Simulation summary

Calculations on Ba$_2$H$_3$Br (P$\bar{3}$m1) with DFT-HSE06 (remark: doubtful) yield a hole conductivity effective mass (directional harmonic mean) of 0.407 m_0.
Calculations on Tl$_2$MnSiTe$_4$ (I$\bar{4}$2m) with TPSSh yield a max. atomic spin moment m$_s$ of 4.403 Bohr magnetons.
Calculations on Hf5AgIn4 (P4/mmm) with WC yield a DOS near E$_F$ (about ±0.2 eV) of 0.628 states/eV per atom.
Calculations on AuAgSn$_4$ (I$\bar{4}$m2) with BEEF-vdW yield a formation energy of 0.04 eV/atom.
With PET-OMAD-S+D3(BJ) (machine-learned potential), we obtain for C$_6$H$_4$ClN$_3$ (P$\bar{1}$) (under 1 GPa) an atomic volume of 9.6 Å^3/atom. As measured, C6H4ClN3 (P-1) at ambient pressure has a volume of 10.63 Å³/atom (100 K, diffraction).
Calculations on Mg$_2$ZnBN$_3$ (I4/mmm) with DFT-PBEsol yield a DOS near E$_F$ (about ±0.4 eV) of 0.121 states/eV per atom, an arithmetic mean of the Voigt and Reuss shear moduli of 47.94 GPa, a Young's modulus (Voigt–Reuss–Hill average) of 128.0 GPa, an elastic constant C$_{11}$ of 195.7 GPa, an elastic constant C$_{12}$ of 117.2 GPa and an elastic constant C$_{13}$ of 67.42 GPa.
With MACE-MPA-0 (machine-learned potential), we obtain for Y4Co3Zn (Pmm2) (+0.5% biaxial strain in the (010) plane) an E(ε) − E(0) of 0.192 meV/atom and an average of the two in-plane principal stresses (tension taken as positive) of 0.294 GPa.
With DFT-HSE06, we obtain for YbI$_2$ (Pnnm) (remark: 4f levels left out) a theoretical VBM–CBM gap of 4.65 eV.